Calculations on PZT 50/50 in P4mm (+1% strain applied along the [100] axis) with DFT-PBE yield a lattice parameter c of 8.755 angstrom, a calculated density of 7.599 g/cc, an average nearest-neighbor distance of 2.073 angstrom, a minimum first-shell coordination distance d_min of Zr of 1.955 angstrom, a distance from zirconium to the furthest atom in its first coordination sphere of 2.085 angstrom and a mean transverse normal strain of -0.770 %. With DFT-r2SCAN, we obtain for Hg2Th in P63/mmc (biaxial ε∥ = -3.6%, (10-10) plane) a lattice parameter c of 7.326 angstrom, a calculated density of 14.01 g/cc, an average nearest-neighbor distance of 2.965 angstrom, a minimum first-shell coordination distance d_min of Hg of 2.851 angstrom, a distance from mercury to the furthest atom in its first coordination sphere of 3.726 angstrom and a perpendicular strain ε⊥ along the (10-10) normal of 4.016 %. As measured, unstrained Hg2Th (P63/mmc) has a = 4.82, c = 7.49 Å (diffraction). Calculations on β-germanium nitride in P63/m (+1% strain applied along the [1-100] axis) with DFT-PBEsol yield a lattice parameter c of 3.079 angstrom, a calculated density of 5.238 g/cc, an average nearest-neighbor distance of 1.838 angstrom, a minimum first-shell coordination distance d_min of Ge of 1.836 angstrom, a distance from germanium to the furthest atom in its first coordination sphere of 1.854 angstrom and a mean transverse normal strain of -0.303 %. Experimentally, unstrained Ge3N4 (P63/m) has a = 8.038, c = 3.074 Å (powder). Experimentally, unstrained Ge3N4 (phase not stated) has a density of 5.25 g/cm³ (300 K). Calculations on TiKS2 in R-3m (biaxial ε∥ = +1.5%, (11-20) plane) with DFT-PBE yield a lattice parameter c of 22.22 angstrom, a calculated density of 2.901 g/cc, an average nearest-neighbor distance of 2.675 angstrom, a minimum first-shell coordination distance d_min of S of 2.521 angstrom, a distance from sulfur to the furthest atom in its first coordination sphere of 2.548 angstrom and a perpendicular strain ε⊥ along the (11-20) normal of -0.742 %. With DFT-PBEsol, we obtain for potassium cobalt fluoride in P4/mmm (-1% strain applied along the [100] axis) a lattice parameter c of 4.069 angstrom, a calculated density of 3.969 g/cc, an average nearest-neighbor distance of 2.167 angstrom, a minimum first-shell coordination distance d_min of K of 2.823 angstrom, a distance from potassium to the furthest atom in its first coordination sphere of 2.861 angstrom and a mean transverse normal strain of 0.336 %. As measured, unstrained KCoF3 (perovskite, Pm-3m) has a density of 3.82 g/cm³. With DFT (LDA), we obtain for SnSiGe2 in P-4m2 (-1% strain applied along the [100] axis) a lattice parameter c of 5.813 angstrom, a calculated density of 5.066 g/cc, an average nearest-neighbor distance of 2.456 angstrom, a minimum first-shell coordination distance d_min of Ge of 2.412 angstrom, a distance from germanium to the furthest atom in its first coordination sphere of 2.582 angstrom and a mean transverse normal strain of 0.228 %. With DFT-PBEsol, we obtain for GaMnNi2 in I4/mmm (-3% strain applied along the [100] axis) a lattice parameter c of 6.800 angstrom, a calculated density of 8.722 g/cc, an average nearest-neighbor distance of 2.481 angstrom, a minimum first-shell coordination distance d_min of Ni of 2.479 angstrom, a distance from nickel to the furthest atom in its first coordination sphere of 2.604 angstrom and a mean transverse normal strain of 1.214 %. As measured, unstrained GaMnNi2 (L21, Fm-3m) has a density of 8.09 g/cm³ (powder, X-ray density from cell 5.835 A, X-ray diffraction). As measured, unstrained GaMnNi2 (non-modulated tetragonal martensite, I4/mmm) has a = 3.852, c = 6.58 Å. With DFT-PBEsol, we obtain for HgPb2H6 in I4/mmm (remark: doubtful) a lattice parameter c of 12.21 angstrom. Calculations on ZrHfCaBaO6 in I-4 (biaxial ε∥ = -1%, (100) plane) with DFT-r2SCAN yield a lattice parameter c of 8.261 angstrom, a calculated density of 6.616 g/cc, an average nearest-neighbor distance of 2.174 angstrom, a minimum first-shell coordination distance d_min of Hf of 2.054 angstrom, a distance from hafnium to the furthest atom in its first coordination sphere of 2.078 angstrom and a perpendicular strain ε⊥ along the (100) normal of 0.753 %. With DFT-PBEsol, we obtain for CoCuYBaO5 in P4mm (+3% strain applied along the [100] axis) a lattice parameter c of 7.383 angstrom, a calculated density of 6.539 g/cc, an average nearest-neighbor distance of 2.042 angstrom, a minimum first-shell coordination distance d_min of Cu of 1.899 angstrom, a distance from copper to the furthest atom in its first coordination sphere of 1.976 angstrom and a mean transverse normal strain of -0.951 %. Calculations on Mn3Co3Sn2 in P4mm (+0.75% uniaxial strain along [100]) with DFT-PBEsol (remark: not the ground state) yield a lattice parameter c of 7.146 angstrom, a calculated density of 9.135 g/cc, an average nearest-neighbor distance of 2.575 angstrom, a minimum first-shell coordination distance d_min of Mn of 2.538 angstrom, a distance from manganese to the furthest atom in its first coordination sphere of 2.720 angstrom and a mean transverse normal strain of -0.273 %. With DFT-PBEsol, we obtain for AlIn2N3 in P3m1 (biaxial ε∥ = -2%, (10-10) plane) a lattice parameter c of 16.26 angstrom, a calculated density of 6.133 g/cc, an average nearest-neighbor distance of 2.010 angstrom, a minimum first-shell coordination distance d_min of N of 1.859 angstrom, a distance from nitrogen to the furthest atom in its first coordination sphere of 2.169 angstrom and a perpendicular strain ε⊥ along the (10-10) normal of 1.823 %. Calculations on LiFeS2O8 in C2/m with DFT-PBEsol (remark: doubtful) yield a lattice parameter c of 6.699 angstrom. With DFT-PBEsol, we obtain for RuCoNi2Si8 in P4mm (-1.5% biaxial strain in the (100) plane) a lattice parameter c of 10.86 angstrom, a calculated density of 5.325 g/cc, an average nearest-neighbor distance of 2.302 angstrom, a minimum first-shell coordination distance d_min of Co of 2.252 angstrom, a distance from cobalt to the furthest atom in its first coordination sphere of 2.332 angstrom and a perpendicular strain ε⊥ along the (100) normal of 1.425 %. Calculations on SnZnO2 in P4mm with PBE+D3(BJ) (remark: doubtful) yield a lattice parameter c of 4.438 angstrom. With PBE+D3(BJ), we obtain for Li4C2N3F3 in P-62m (remark: doubtful) a lattice parameter c of 5.960 angstrom. With DFT-PBEsol, we obtain for Cu3In2AlO6 in P-3m1 (-0.5% biaxial strain in the (10-10) plane) a lattice parameter c of 17.25 angstrom, a calculated density of 6.083 g/cc, an average nearest-neighbor distance of 1.895 angstrom, a minimum first-shell coordination distance d_min of O of 1.825 angstrom, a distance from oxygen to the furthest atom in its first coordination sphere of 2.031 angstrom and a perpendicular strain ε⊥ along the (10-10) normal of 0.548 %. With PBE+D3(BJ), we obtain for AgO4I in I-42m (remark: doubtful) a lattice parameter c of 7.210 angstrom, an average nearest-neighbor distance of 1.938 angstrom, a minimum first-shell coordination distance d_min of O of 1.843 angstrom and a distance from oxygen to the furthest atom in its first coordination sphere of 1.843 angstrom. Calculations on ZrSiC2 in P63mc (biaxial ε∥ = -2%, (10-10) plane) with DFT-PBEsol yield a lattice parameter c of 10.61 angstrom, a calculated density of 4.614 g/cc, an average nearest-neighbor distance of 1.931 angstrom, a minimum first-shell coordination distance d_min of Si of 1.838 angstrom, a distance from silicon to the furthest atom in its first coordination sphere of 2.025 angstrom and a perpendicular strain ε⊥ along the (10-10) normal of 1.708 %. With DFT-r2SCAN, we obtain for ZnCd4MgS6 in P3m1 (biaxial ε∥ = +2.4%, (10-10) plane) a lattice parameter c of 20.52 angstrom, a calculated density of 4.134 g/cc, an average nearest-neighbor distance of 2.483 angstrom, a minimum first-shell coordination distance d_min of Cd of 2.541 angstrom, a distance from cadmium to the furthest atom in its first coordination sphere of 2.577 angstrom and a perpendicular strain ε⊥ along the (10-10) normal of -2.556 %. Calculations on K2NiF4-type CoLa2O4 (+1% strain applied along the [100] axis) with DFT-PBE yield a lattice parameter c of 12.81 angstrom, a calculated density of 7.027 g/cc, an average nearest-neighbor distance of 2.149 angstrom, a minimum first-shell coordination distance d_min of O of 1.908 angstrom and a distance from oxygen to the furthest atom in its first coordination sphere of 2.331 angstrom. Calculations on TlNbO3 in Pbcm with DFT-PBEsol (remark: doubtful) yield a lattice parameter c of 5.788 angstrom. With DFT-PBEsol, we obtain for BaSnGe3O9 in P-6c2 (+2.4% biaxial strain in the (10-10) plane) a lattice parameter c of 10.58 angstrom, a calculated density of 4.671 g/cc, an average nearest-neighbor distance of 1.851 angstrom, a minimum first-shell coordination distance d_min of Ba of 2.778 angstrom, a distance from barium to the furthest atom in its first coordination sphere of 2.847 angstrom and a perpendicular strain ε⊥ along the (10-10) normal of -2.308 %. In experiments on unstrained BaSnGe3O9 (P-6c2), a = 6.894, c = 10.233 Å (diffraction). Calculations on Mn2Te3 in R-3c (biaxial ε∥ = -0.8%, (0001) plane) with DFT-PBEsol (remark: doubtful) yield a lattice parameter c of 17.29 angstrom, an average nearest-neighbor distance of 2.627 angstrom and a minimum first-shell coordination distance d_min of Te of 2.627 angstrom. With DFT-PBEsol, we obtain for AlInN2 in P3m1 (biaxial ε∥ = -1%, (10-10) plane) a lattice parameter c of 5.394 angstrom, a calculated density of 5.530 g/cc, an average nearest-neighbor distance of 1.943 angstrom, a minimum first-shell coordination distance d_min of N of 1.857 angstrom, a distance from nitrogen to the furthest atom in its first coordination sphere of 2.163 angstrom and a perpendicular strain ε⊥ along the (10-10) normal of 0.793 %. With DFT-PBE, we obtain for Ni3Co3RuFe in P-4m2 (+2% strain applied along the [100] axis) a lattice parameter c of 7.004 angstrom, a calculated density of 9.207 g/cc, an average nearest-neighbor distance of 2.487 angstrom, a minimum first-shell coordination distance d_min of Ru of 2.518 angstrom, a distance from ruthenium to the furthest atom in its first coordination sphere of 2.569 angstrom and a mean transverse normal strain of -0.688 %. With DFT-PBEsol, we obtain for SnZn2GeO6 in R3 (biaxial ε∥ = +1.6%, (10-10) plane) a lattice parameter c of 13.80 angstrom, a calculated density of 6.523 g/cc, an average nearest-neighbor distance of 1.951 angstrom, a minimum first-shell coordination distance d_min of Sn of 2.042 angstrom, a distance from tin to the furthest atom in its first coordination sphere of 2.156 angstrom and a perpendicular strain ε⊥ along the (10-10) normal of -1.245 %. With DFT-PBEsol, we obtain for VTaCN in P3m1 (biaxial ε∥ = +3%, (10-10) plane) a lattice parameter c of 5.652 angstrom, a calculated density of 10.37 g/cc, an average nearest-neighbor distance of 2.136 angstrom, a minimum first-shell coordination distance d_min of N of 2.123 angstrom, a distance from nitrogen to the furthest atom in its first coordination sphere of 2.244 angstrom and a perpendicular strain ε⊥ along the (10-10) normal of -1.724 %. With DFT-PBEsol, we obtain for Cu2InAlO4 in P-3m1 (+2% biaxial strain in the (10-10) plane) a lattice parameter c of 11.74 angstrom, a calculated density of 5.768 g/cc, an average nearest-neighbor distance of 1.910 angstrom, a minimum first-shell coordination distance d_min of Al of 1.958 angstrom, a distance from aluminum to the furthest atom in its first coordination sphere of 2.023 angstrom and a perpendicular strain ε⊥ along the (10-10) normal of -1.842 %. With DFT-r2SCAN, we obtain for BaZnAsF in P4/nmm (-1.6% uniaxial strain along [100]) a lattice parameter c of 9.630 angstrom, a calculated density of 5.790 g/cc, an average nearest-neighbor distance of 2.590 angstrom, a minimum first-shell coordination distance d_min of F of 2.622 angstrom, a distance from fluorine to the furthest atom in its first coordination sphere of 2.634 angstrom and a mean transverse normal strain of 0.433 %. In experiments on unstrained BaZnAsF (tetragonal ZrCuSiAs-type, P4/nmm), a = 4.238, c = 9.528 Å (300 K, powder XRD). With DFT-PBEsol, we obtain for Al2NP in P3m1 (biaxial ε∥ = -1.2%, (0001) plane) (remark: doubtful: the k-mesh, or the interpolation on it, may be too coarse) a lattice parameter c of 5.814 angstrom and a minimum first-shell coordination distance d_min of N of 1.899 angstrom. Calculations on NbTiBa2O6 in P4/mmm (+2% strain applied along the [100] axis) with DFT-PBE yield a lattice parameter c of 8.128 angstrom, a calculated density of 6.167 g/cc, an average nearest-neighbor distance of 2.198 angstrom, a minimum first-shell coordination distance d_min of Ti of 2.033 angstrom, a distance from titanium to the furthest atom in its first coordination sphere of 2.084 angstrom and a mean transverse normal strain of -0.475 %.